Compound & Symmetry & System & measured & Method & Remark & Result \\
\hline
InGa3Al3P7 & R3m & - & - & r²SCAN+D3(BJ)-ATM+SOC & doubtful: it includes the strain energy of another functional's geometry & formation energy -0.57 eV per atom \\
Ta3VC4 & Pm-3m & +1.6% uniaxial strain along [001] & - & TASK & - & density of states within about 0.2 eV of the Fermi level 0.429 states/eV per atom \\
americium phosphide & #166 & - & - & HSE06 & not the ground state & density of states within about 0.4 eV of the Fermi level 0.757 states/eV per atom; largest spin moment on one atom 6.023 μB \\
W2MoCo3 & Pmm2 & - & - & PBEsol+DMFT & - & largest lasting moment of a d shell in the paramagnet 0.372 μB; largest instantaneous moment of a d shell 1.752 μB; mass enhancement of the quasiparticles 1.439 \\
cubic potassium magnesium chloride & - & - & - & HSE06 & - & theoretical smallest direct gap 6.212 eV; shear modulus (Hill average) 19.66 GPa; Young's modulus (Hill average) 49.42 GPa; elastic constant C11 61.72 GPa; elastic constant C12 20.01 GPa; elastic constant C44 18.90 GPa \\
Mg2Ni2Ga3 & C2/m & - & - & PET-OMat-S (machine-learned potential) & - & formation energy -0.35 eV per atom \\
Zr2CoNiPb2 & #115 & - & - & PBEsol & - & bulk modulus 124 GPa \\
Ag2ZnSiS4 & #7 & - & optical gap 3.28 eV (at an unstated temperature, by diffuse reflectance spectroscopy) & HSE06 & - & theoretical band gap 2.97 eV \\